Q: What does HSE06 give for InSn2TaO8 in C2/c?
A: The theoretical minimum direct band gap is 4.40 eV.

Task: estimate the HSE06 result for ScAlCO in R-3m.
Answer: theoretical minimum direct band gap 2.43 eV

Q: What does r²SCAN give for NaTaN2 in R-3m?
A: The theoretical minimum direct band gap is 2.21 eV.

Task: estimate the HSE06 result for HfP2S6 in R3.
Answer: theoretical minimum direct band gap 2.87 eV

Task: estimate the HSE06 result for NaAl3Ti2O9 in R-3.
Answer: theoretical minimum direct band gap 5.15 eV

Task: estimate the HSE06 result for ZrO(TeO3) in P21/c.
Answer: theoretical minimum direct band gap 4.92 eV

Q: What does HSE06 give for RbAlF4 in P4/mbm?
A: The theoretical minimum direct band gap is 9.67 eV.

Q: What does HSE06 give for LuSnSbO6 in Pna21?
A: The theoretical minimum direct band gap is 4.14 eV.

Q: What does HSE06 give for Hg₂GeO₄ in C2/c?
A: The theoretical minimum direct band gap is 2.58 eV.

Task: estimate the HSE06 result for ferroelectric LiNbO₃.
Answer: theoretical minimum direct band gap 5.11 eV
In the lab, LiNbO3 (R3c) shows a smallest direct gap of 4.0 eV (single crystal, 298 K, direct transition).

Q: What does r²SCAN give for KBa2VO5 in Cc?
A: The theoretical minimum direct band gap is 2.22 eV.

Q: What does HSE06 give for β-CaB₄O₇?
A: The theoretical minimum direct band gap is 8.93 eV.

Q: What does HSE06 give for InSnF₃ in P2₁2₁2₁?
A: The theoretical minimum direct band gap is 2.74 eV.

Q: What does HSE06 give for Rb₂GeSe₃ in C2/m?
A: The theoretical minimum direct band gap is 2.56 eV.

Task: estimate the HSE06 result for KNaS in Pnma.
Answer: theoretical minimum direct band gap 3.70 eV

Q: What does r²SCAN give for RbBF₄ in F4̄3m?
A: The theoretical minimum direct band gap is 8.06 eV.

Task: estimate the HSE06 result for Lu₂MgS₄ thiospinel.
Answer: theoretical minimum direct band gap 2.88 eV

Task: estimate the HSE06 result for monoclinic InGaO₃.
Answer: theoretical minimum direct band gap 3.57 eV
In the lab, it shows a band gap of 3.3 eV (β-Ga2O3 type, approximate).

Task: estimate the HSE06 result for Th₄H₃(NH₂)N₄ in P1.
Answer: theoretical minimum direct band gap 3.03 eV

Q: What does r²SCAN give for Cs₂AuRhCl₆ in P3̄m1?
A: The theoretical minimum direct band gap is 1.32 eV.

Q: What does r²SCAN+D4 give for Li₄OI₂ in I4/mmm?
A: The theoretical minimum direct band gap is 5.25 eV.

Task: estimate the HSE06 result for NaBaSb in P6̄2m.
Answer: theoretical minimum direct band gap 1.35 eV

Q: What does HSE06 give for Tl₂BiCu₃Se₄ in P2₁/m?
A: The theoretical minimum direct band gap is 0.73 eV.

Q: What does r²SCAN give for orthorhombic In₂Mo₃O₁₂?
A: The theoretical minimum direct band gap is 4.46 eV.

Q: What does HSE06 give for ordered In₀.₅Al₀.₅S in P2₁/c?
A: The theoretical minimum direct band gap is 2.08 eV.

Task: estimate the HSE06+D3 result for Zn₂TaN₃ in P3̄m1.
Answer: theoretical minimum direct band gap 1.38 eV, calculated density 8.63 g/cm³ and energy above the lowest-energy combination of other phases 78 meV/atom

Q: What does HSE06 give for BiTeI in P3m1?
A: The theoretical minimum direct band gap is 1.76 eV.
In experiments on BiTeI (P-3m1), the band gap is 0.38 eV.

Task: estimate the HSE06 result for GeSe in P3̄m1.
Answer: theoretical minimum direct band gap 2.04 eV
Experiment gives GeSe (Pnma) a smallest direct gap of 1.15 eV (single crystal, room-temperature absorption).

Task: estimate the HSE06+D3 result for BiO(IO₃) in Pca2₁.
Answer: theoretical minimum direct band gap 3.96 eV, calculated density 7.65 g/cm³ and energy above the lowest-energy combination of other phases -43 meV/atom

Task: estimate the r²SCAN+rVV10 result for KZnSb in P6₃/mmc.
Answer: theoretical minimum direct band gap 1.08 eV

Q: What does HSE06 give for NaNiCoO₄ in P2/m?
A: The theoretical minimum direct band gap is 1.90 eV.

Task: estimate the HSE06+D3 result for GaCl in C2/m.
Answer: theoretical minimum direct band gap 1.33 eV, calculated density 3.29 g/cm³ and energy above the lowest-energy combination of other phases 78 meV/atom